First-principles data

SrTiN2 (P4/nmm) | PBEsol | average volume per atom: 14.2 A^3/atom
PtN2 (Pa-3), -1.5% uniaxial strain along [001] | MACE-MPA-0 (machine-learned potential) | average volume per atom: 9.7 A^3/atom
cubic In<sub>2</sub>Ge<sub>2</sub>O<sub>7</sub> | r2SCAN | average volume per atom: 10.5 A^3/atom; vs experiment: In2Ge2O7 (C2/m): volume 12.54 Å³/atom (diffraction)
Hf2TiN (P63/mmc) | HSE12s | average volume per atom: 16.2 A^3/atom
ZnLi<sub>2</sub>I<sub>4</sub> (Cmmm, no. 65) | r2SCAN+D3(BJ) | average volume per atom: 29.0 A^3/atom; vs experiment: ZnLi2I4 (Pnma): volume 31.79 Å³/atom (diffraction)
HgCd<sub>2</sub>MgSe<sub>4</sub> (I-42m, no. 121), (001) plane strained biaxially by -2.4% | HSE06 | average volume per atom: 27.9 A^3/atom
HgNa<sub>2</sub>Se<sub>2</sub> (I4/mmm, no. 139), (001) plane strained biaxially by +0.8% | PBEsol | average volume per atom: 29.5 A^3/atom
AuPdCa<sub>2</sub> (Amm2, no. 38) | rev-vdW-DF2 | average volume per atom: 24.2 A^3/atom
TaLaO<sub>4</sub> (P4/nbm, no. 125) | HSE06 | average volume per atom: 13.9 A^3/atom; vs experiment: TaLaO4 (Cmc21): volume 13.63 Å³/atom (diffraction)
ScTi2InC (P4/mmm) | SOGGA | average volume per atom: 15.8 A^3/atom
FeAlSr<sub>6</sub>O<sub>2</sub> (Fm-3m, no. 225), under uniaxial strain of -1.5% in the [111] direction | MACE-MPA-0 (machine-learned potential) | average volume per atom: 28.0 A^3/atom
Cu<sub>4</sub>Ni (I4/m, no. 87), (001) plane strained biaxially by +1.2% | HSE03 | average volume per atom: 11.7 A^3/atom
Al<sub>3</sub>GaN<sub>2</sub>As<sub>2</sub> (Cmm2, no. 35) | rSCAN | average volume per atom: 15.8 A^3/atom
PbSnSeS (Pmm2), +3% biaxial strain in the (100) plane | r2SCAN+rVV10+SOC | average volume per atom: 27.8 A^3/atom
TeAsI (P3m1, no. 156) | LDA | average volume per atom: 30.5 A^3/atom
MgCN<sub>2</sub> (R-3m, no. 166) | r2SCAN | average volume per atom: 10.9 A^3/atom
WC-type NbN (P-6m2, no. 187), under uniaxial strain of -2% in the [11-20] direction | HSE06 | average volume per atom: 10.5 A^3/atom; vs experiment: unstrained NbN (P-6m2): volume 10.44 Å³/atom (diffraction)
Mo2RhNi (Pmmm) | HSE06 | average volume per atom: 13.5 A^3/atom
LiKSe (P-6m2, no. 187) | PET-MAD-S 1.6+D3(BJ) (machine-learned potential) | average volume per atom: 25.3 A^3/atom; vs experiment: LiKSe (P4/nmm): volume 24.62 Å³/atom (diffraction)
Bi<sub>4</sub>MgO<sub>8</sub> (P-1, no. 2), (001) plane strained biaxially by +2% | PBEsol | average volume per atom: 15.5 A^3/atom
SnCaAgNaS<sub>4</sub> (I-4, no. 82) | r2SCAN | average volume per atom: 27.0 A^3/atom
RhSrO<sub>3</sub> (Imma, no. 74) | r2SCAN+D3(BJ)-ATM | average volume per atom: 12.1 A^3/atom
AlSnMg<sub>6</sub> (P4/mmm, no. 123) | mBEEF | average volume per atom: 21.2 A^3/atom
Ti3ZnC (Pm-3m) | r2SCAN | average volume per atom: 14.3 A^3/atom
Mn3Pt2 (P4/mmm), -2% uniaxial strain along [100] | PBEsol (remark: not the ground state; doubtful) | average volume per atom: 13.5 A^3/atom
Ru<sub>2</sub>Nb (P6<sub>3</sub>/mmc, no. 194) | r2SCAN | average volume per atom: 14.9 A^3/atom
LiNbO3 (P4mm) | LDA | average volume per atom: 12.1 A^3/atom; vs experiment: LiNbO3 (R3c): volume 10.63 Å³/atom (293 K, diffraction)
Heusler AlNi<sub>2</sub>Hf (Fm-3m, no. 225) | MACE-MPA-0 (machine-learned potential) | average volume per atom: 14.1 A^3/atom
NaNO2 (Imm2) | MS-B86bl | average volume per atom: 14.5 A^3/atom; vs experiment: volume 13.83 Å³/atom (diffraction)
ScZrInGa (P4mm) | SevenNet-l3i5 (machine-learned potential) (remark: doubtful: it relaxed to a cell whose proportions differ from the given one's by over 8%) | average volume per atom: 20.8 A^3/atom
Zn<sub>2</sub>AgZr (Fm-3m, no. 225) | LDA | average volume per atom: 15.7 A^3/atom
Sb (I4/mmm, no. 139) | PBEsol (remark: doubtful: it relaxed to a cell whose proportions differ from the given one's by over 8%) | average volume per atom: 26.4 A^3/atom; vs experiment: Sb (R-3m): volume 29.99 Å³/atom (78 K, diffraction)